Simulation summary

## wurtzite AlN with Si on 6.25% of the cation sites and compensating vacancies on 2.08% of the cation sites, (0001) film at -3% biaxial strain, one quasi-random Al44Si3N48 cell
DFT (PBEsol) results
remark: not checked against measurements
a: 3.011 Å
cell length c: 5.059 Å

## aluminium oxide [R3̄c, rhombohedral], corundum-type structure
RPBE results
lattice constant a: 4.838 Å
cell length c: 13.217 Å
experiment: a = 4.758 Å (sapphire)

## rock-salt AlN co-doped with 12.5 at.% Mg and 12.5 at.% Hf (cation basis), stress-free, one quasi-random Al36Mg6Hf6N48 cell
DFT (r2SCAN) results
remark: not checked against measurements
a: 4.163 Å

## polar orthorhombic (Pca21) ZrO₂, (011) film at -3% biaxial strain
DFT (LDA) results
remark: not checked against measurements
a: 5.057 Å
cell length b: 5.034 Å
cell length c: 5.024 Å

## polar orthorhombic (Pca21) ZrO2 with Sn on 3.12% of the cation sites, stress-free, one quasi-random Zr31SnO64 cell
hybrid DFT (HSE06) results
remark: not checked against measurements
a: 5.275 Å
cell length b: 5.055 Å
cell length c: 5.084 Å

## cadmium-doped wurtzite ZnO (25% of cation sites), (0001) film at -1% biaxial strain, one quasi-random Zn36Cd12O48 cell
DFT (LDA) results
remark: not checked against measurements
a: 3.245 Å
cell length c: 5.323 Å

## CsCl-type ruthenium monoaluminide
DFT (r2SCAN) results
lattice constant a: 2.983 Å
experiment: a = 2.992 Å (diffraction)

## strontium-doped HfO₂ in the polar Pca2_1 phase, Sr on 3.12% of cation sites with compensating V_O on 1.56% of O sites, stress-free, one quasi-random Hf31SrO63 cell
r²SCAN+rVV10 results
remark: not checked against measurements
a: 5.243 Å
cell length b: 5.022 Å
cell length c: 5.067 Å

## rock salt AlN with Zn on 4.17% of the cation sites and Si on 4.17% of the cation sites, stress-free, one quasi-random Al44Zn2Si2N48 cell
DFT (PBEsol) results
remark: not checked against measurements
a: 4.051 Å

## La-substituted AlN in the layered hexagonal phase, kept flat, with La at 8.33% cation-site occupancy, clamped to the wurtzite phase's (0001) plane at +1% biaxial strain, one quasi-random Al44La4N48 cell
r²SCAN+rVV10 results
remark: not checked against measurements
a: 3.211 Å
cell length c: 4.643 Å

## zinc blende Al₀.₇₅Sc₀.₂₅N doped with 25% Ga on the cation sites, stress-free, one quasi-random Al24Sc12Ga12N48 cell
DFT (LDA) results
a: 4.486 Å

## rock-salt AlN co-doped with 16.7 at.% Ca and 16.7 at.% Si (cation basis), stress-free, one quasi-random Al32Ca8Si8N48 cell
DFT (LDA) results
remark: not checked against measurements
a: 4.173 Å

## AlNb₄C₃ MAX phase
DFT (r2SCAN) results
lattice constant a: 3.142 Å
cell length c: 24.284 Å
experiment: a = 3.123, c = 24.109 Å (413 MAX phase)

## perovskite (SrTiO₃)_4 containing 1 substitutional Ba at Sr positions, (111) film at -2% biaxial strain, space group Pm, pseudocubic axes a ≤ b ≤ c
r²SCAN+rVV10 results
remark: not checked against measurements; for one orientation of the dopants
lattice constant a: 3.886 Å
unit-cell dimension b: 3.887 Å
unit-cell dimension c: 3.887 Å
Vf.u.: 58.68 Å³
⟨B–X–B⟩ angle (B = octahedral cation, X = bridging anion): 177.6 deg
maximum angular distortion of the unit cell from 90°: 1.2 deg

## perovskite phase of KNbO₃, (001) film at -1% biaxial strain, space group Cm, pseudocubic axes a ≤ b
DFT (PBEsol) results
remark: not checked against measurements; functionals give different space groups
lattice constant a: 3.965 Å
unit-cell dimension b: 3.965 Å
unit-cell dimension c: 4.065 Å
Vf.u.: 63.89 Å³
⟨B–X–B⟩ angle (B = octahedral cation, X = bridging anion): 172.1 deg
maximum angular distortion of the unit cell from 90°: 0.1 deg

## layered hexagonal (held flat) Al0.67Sc0.33N with Lu on 12.5% of the cation sites, stress-free, one quasi-random Al26Sc16Lu6N48 cell
DFT (LDA) results
remark: not checked against measurements
a: 3.473 Å
cell length c: 4.332 Å